Computed values

Cu2ZnSnSe4 (space group I-42m) by DFT (r2SCAN) -> V/N 23.1 A^3/atom; vs expt.: volume 22.93 Å³/atom (diffraction)
AuCu3-type Pd₃Mg by DFT (PBE) -> crystal density 9.133 g/cm3, mean nearest-neighbour (NN) spacing 2.806 Å, a-axis length 3.968 Å, average Mg-site bond length (12 nearest neighbors) 2.806 Å
Li₃Na₃P₂ (space group #156) by HSE06@PBE -> calculated smallest valence-to-conduction band gap at the same k-point 1.807 eV
Al₇Cu₃Co₂Ru₂ (space group #99) by AM05 -> magnetic moment 0.00 μB per atom
HgCdSSe (space group #156), -0.75% uniaxial strain along [11-20] by PET-OMat-S (machine-learned potential) (remark: without LO-TO splitting) -> top zone-centre optical mode 232 cm-1
Ga₄SeS₃ (space group #156) by PET-MAD-S 1.6+D3(BJ) (machine-learned potential) -> V/N 22.1 A^3/atom
GeSi₅ (space group #156) by DFT (PBEsol) -> Voigt–Reuss–Hill shear modulus 60.41 GPa, Young's modulus E in the Hill approximation 148.0 GPa, C11 178.1 GPa, C12 50.39 GPa, C13 40.98 GPa
TaNb₂ZrSi₈ (space group #21) by DFT (r2SCAN) -> formation enthalpy -0.48 eV atom⁻¹
Ge₃Si₃N₈ (space group #6) by DFT (PBEsol) (remark: doubtful: it includes the strain energy of another functional's geometry) -> formation enthalpy -0.71 eV atom⁻¹
Zr₂PbBaO₆ (space group #25) by hybrid DFT (HSE06) -> calculated smallest valence-to-conduction band gap at the same k-point 4.982 eV
CrBa₂OF₆ (space group #9) by DFT (r2SCAN) -> largest local spin magnetic moment μ_spin 2.230 Bohr magnetons
MoTiH (space group #8) by WC -> calculated energy gap 0.00 eV
Cs2FeO2 (space group Ibam) by DFT (r2SCAN) -> largest local spin magnetic moment μ_spin 3.510 Bohr magnetons
SnNbO₄ (space group #166) by DFT (PBEsol) -> V/N 10.7 A^3/atom
Ga₂TeSe (space group #127) by DFT (PBE) -> CBM effective mass 0.30 m0
In₂AuNi (space group #10), -0.75% biaxial strain in the (100) plane by PET-OMat-S (machine-learned potential) -> E(ε) − E(0) 0.662 meV/atom, average in-plane stress (σxx + σyy)/2 (tensile > 0) -0.712 GPa
CdGeO₂Cl₂ (space group #25) by DFT (LDA) -> V/N 16.3 A^3/atom
SiGe (space group Ama2), +1% uniaxial strain along [010] by Tersoff (force field) -> V/N 21.4 A^3/atom
Zr2CN (space group P3m1) by DFT (r2SCAN) -> crystal density 6.869 g/cm3, mean nearest-neighbour (NN) spacing 2.306 Å, a-axis length 3.292 Å, length of lattice vector c 16.11 Å
LaYAl2O6 (space group R32), +0.8% biaxial strain in the (0001) plane by MACE-MPA-0 (machine-learned potential) -> V/N 10.9 A^3/atom
InTiBi₂O₆ (space group #38) by DFT (PBEsol) -> electronic density of states near the Fermi level (within about 0.2 eV) 0.333 states/eV per atom
LiHTaNbO₆ (space group #146) by revTPSS -> calculated energy gap 3.72 eV
CuCo2CrO4 (space group C2/m), -0.5% biaxial strain in the (001) plane by PET-OMat-S (machine-learned potential) -> V/N 10.5 A^3/atom
GeSi₂N₄ (space group #9), +1.6% uniaxial strain along [100], other dimensions held by SevenNet-0+D3(BJ) (machine-learned potential) -> E(ε) − E(0) 2.757 meV/atom, σ_uniaxial (tensile > 0) 5.424 GPa